{"compound": "monoclinic wolframite-type CuWO4", "space_group": "P2/c, no. 13", "method": "r2SCAN meta-GGA", "remark": "not the ground state", "E_form [eV per atom]": -1.78, "experiment": "CuWO4 (P-1): formation enthalpy = -1105 kJ/mol (298 K)"}
{"compound": "Fe2PtNi3", "space_group": "P4/mmm", "system": "-2.4% biaxial strain in the (001) plane", "method": "GGA-PBEsol", "volume per atom [A^3/atom]": 11.3}
{"compound": "Hf2Al2NbN5 (hafnium aluminum niobium nitride)", "space_group": "R-3m, no. 166", "method": "PET-OMat-S (machine-learned potential)", "E_form [eV per atom]": -1.32}
{"compound": "C9H3I2NO2S", "space_group": "C2/c, no. 15", "method": "rVV10", "remark": "doubtful", "electron effective mass [m_0]": 3.60}
{"compound": "intermetallic Ta5Cr3", "space_group": "P4/mmm, no. 123", "system": "at the lattice parameters of Ta5Mo3", "method": "GGA-PBEsol", "DOS within ~0.2 eV of EF [states/eV per atom]": 1.263}
{"compound": "Ag5Si (silver silicide)", "space_group": "Amm2, no. 38", "method": "PET-MAD-S 1.6 (machine-learned potential)", "volume per atom [A^3/atom]": 16.9}
{"compound": "Mg4SnSiO8", "space_group": "P3m1", "system": "+2% uniaxial strain along [1-100]", "method": "HSE06 hybrid DFT", "computed band gap Eg [eV]": 4.77}
{"compound": "Xe", "space_group": "P6_3/mmc, no. 194", "system": "(0001)-plane biaxial strain: -3.6%", "method": "rVV10", "computed lowest direct bandgap [eV]": 5.710, "experiment": "unstrained Xe (Fm-3m): band gap = 9.28 eV (experimental value quoted from Haensel et al.)"}
{"compound": "Mg2SnTe4 (magnesium tin telluride)", "space_group": "I-42m, no. 121", "method": "optPBE-vdW", "elastic stiffness c13 [GPa]": 19.46, "elastic stiffness c33 [GPa]": 31.63, "elastic stiffness c44 [GPa]": 16.82, "Voigt-Reuss-Hill Poisson ratio ν_VRH": 0.289, "longitudinal wave velocity of the polycrystalline aggregate [km/s]": 2.805, "polycrystalline transverse sound velocity [km/s]": 1.528}
{"compound": "LiTaO3 (lithium tantalum oxide)", "space_group": "R-3c, no. 167", "system": "under +6.75% shear between [0001] and [1-100]", "method": "GW (G0W0 from PBE)", "computed band gap Eg [eV]": 4.50, "experiment": "unstrained LiTaO3 (R3c): band gap = 4.7 eV"}
{"compound": "GeO2", "space_group": "C2/m", "system": "+1% uniaxial strain along [001]", "method": "HSE06 hybrid DFT", "electron effective mass [m_0]": 0.49}
{"compound": "SiCl4", "space_group": "I-43m, no. 217", "system": "at 1.5 GPa", "method": "r²SCAN+D4", "volume per atom [A^3/atom]": 28.0}